MACE-MPA-0 (machine-learned potential) predicts that a Pd dopant on a Ge site (Pd_Ge) in GeO8Zr3 in #121 (1/4 substitution) has a ΔE_sub of 5.9 eV.
vdW-DF2 predicts that a sheet of In2TeSe in P63mc (2 layers) (remark: doubtful: the gap is so narrow that the bands may be inverted) has a reciprocal of the direction-averaged inverse hole effective mass of 1.446 m_e.
DFT (r2SCAN) gives Hf8FeCoZn2 in I4/mmm a net magnetization of 0.1 μ_B/atom.
DFT (PBEsol) predicts that Au8Ga3Sn2 in C2/m has a formation energy per atom of -0.1 eV per atom.
DFT (r2SCAN) predicts that a Te dopant on a Se site (Te_Se) in Mg3ZnSe4 (magnesium zinc selenide) in #215 (doped with 12.5% tellurium) has a calculated largest energy gap near the Fermi level of 2.398 eV and a calculated energy separation between the highest filled and lowest empty states of 2.398 eV.
DFT (PBEsol) predicts that a (11-20) slab of BaMoF6 (barium molybdenum fluoride) in #166 (thickness t = 3.7 Å) has a net magnetization of 0.2 μ_B/atom.
When TiCo3 (Pm-3m) is measured, the volume is 11.38 Å³/atom (diffraction). PET-OMat-S (machine-learned potential) gives intermetallic TiCo3 in #194 a volume of 11 Å3/atom.
TASK gives the Pb4SSe4Sn(11-20) surface in #160 (thickness t = 8.5 Å) a CBM depth below vacuum of 2.6 eV.
hybrid DFT (HSE06) predicts that a neutral Ni vacancy (V_Ni) in LaNiAgSi2 (lanthanum nickel silver silicide) in #129 (30 atoms per supercell) has a mean density of states in a window of roughly ±0.4 eV centred on E_F of 0.315 states/eV per atom.
DFT (r2SCAN) gives intermetallic TiFe2Rh in #216 (remark: doubtful) a calculated E_g of 0.0 eV.
DFT (r2SCAN) predicts that In substituting for Ge (site 4 of 8) in SnGe8C in Cm (1 in 24) has a cell length a of 6.813 Å, a cell parameter along the b axis of 3.934 Å, a cell parameter along the c axis of 16.62 Å, a ⟨d_NN⟩ (dopant site, 4-fold coordination) of 2.656 Å and a relative change in mean atomic volume of 1.036 %.
WC gives Ga4In4P5Sb2Si in #8 (two solute atoms near each other) (remark: doubtful: it includes the strain energy of another functional's geometry) a pair interaction energy (negative = attractive) of -0.413 eV.
SCAN+rVV10 gives the AsNTi2(11-20) surface in #160 (thickness t = 9.4 Å) (remark: doubtful: it includes the strain energy of another functional's geometry) a surface energy σ of 2.1 J m⁻².
HSE12s gives intermetallic ZrTaIr2 in #123 a calculated E_g of 0.0 eV.
DFT (r2SCAN) gives a neutral Ru vacancy in Li2MgRuO4 in P2/m (32-atom cell) a mean outward relaxation of the nearest neighbours around the defect of 0.224 Å and a maximum host-atom displacement Δr_max of 0.259 Å.
BLYP+U predicts that Ti2AlO5 (titanium aluminum oxide) in #63 has a mean density of states in a window of roughly ±0.4 eV centred on E_F of 0.299 states/eV per atom.